compound  symmetry  case  method  remark  calculated bandgap [eV]  lab value
CdY  Pm3̄m  at the lattice parameters of YZn  DFT (r2SCAN)  -  0.00  -
ordered Hf₀.₅Zr₀.₅S₂  P3m1  -  hybrid DFT (HSE06)  -  1.76  -
Hf4Cr3N7  C2/m  -  AM05  -  0.00  -
zincblende CdTe  F4̄3m  (110)-plane biaxial strain: -1%  DFT-PBE  -  0.53  unstrained CdTe (F-43m): band gap = 1.44 eV (298 K)
ordered Hg₀.₅Cd₀.₅S₀.₅Se₀.₅  Pmm2  -  WC  -  0.00  -
CdY₂Se₄  P3m1  P3m1 site ordering, fraction of unlike pairs = 50%  PBE0@PBE  -  2.09  -
SiC  Pm  -  PBEsol+SOC  -  0.00  SiC (phase not stated): band gap = 2.3 eV (298 K, one of two polymorphs)
InAg  P6̄m2  under uniaxial strain of +2.25% in the [112̄0] direction, other dimensions fixed  RPBE  -  0.00  -
ordered Ge₀.₇₅Si₀.₂₅  P6₃mc  -  hybrid DFT (HSE06)  -  0.66  -
ordered CrW₀.₅Mo₀.₅N₂  P3m1  (0001)-plane biaxial strain: +2.4%  DFT-PBEsol  -  0.00  -
Ni₅CoFe₂  Pmmm  (100)-plane biaxial strain: -2.4%  DFT (r2SCAN)  -  0.00  -
ZB GaAs  -  at 3 gigapascals  PBE0@PBE  -  2.29  GaAs (zincblende, F-43m) at ambient pressure: band gap = 1.4 eV
MoVSSe₃  P3m1  at the lattice parameters of TaMoSSe₃  PBE+D3(BJ)  -  0.00  -
CdHgSTe  P4/mmm  on the lattice of PbHgSTe  r2SCAN+SOC  -  0.00  -
Sn₆As₃I₂Cl  C2/m  at 1 gigapascals  DFT-PBE  -  0.00  -
ordered Cd₀.₂₅Zn₀.₇₅O  P3m1  (0001)-plane biaxial strain: -0.75%  HSE06@PBE  -  1.71  Cd0.25Zn0.75O (alloy, P63mc): band gap = 2.46 eV (film, near-band-edge luminescence)
ordered Ta₀.₂₅Nb₀.₇₅Bi  Pmm2  at 6 gigapascals  DFT-PBE  -  0.00  -
ordered SrHf₀.₅Zr₀.₅O₃  C2/m  -  HSE06@PBE  -  5.67  -
ZnSnSSe  -  two-dimensional structure  DFT-PBE  doubtful  0.15  -
AlGa₆P₂As₅  R3m  -  hybrid DFT (HSE06)  -  1.71  -
HfSSe  R3m  under uniaxial strain of +2% in the [11̄00] direction, other dimensions fixed  DFT-PBE  -  0.36  -
CuAlAs2P2  C2  -1.5% biaxial strain in the (001) plane, other dimensions held  rev-vdW-DF2  -  1.01  -
ordered Hf₀.₈Ti₀.₂N  I4/mmm  -  vdW-DF  -  0.00  -
PbBe2Ge2  P4/nmm  +4.5% uniaxial strain along [100], other dimensions held  DFT (LDA)  -  0.00  -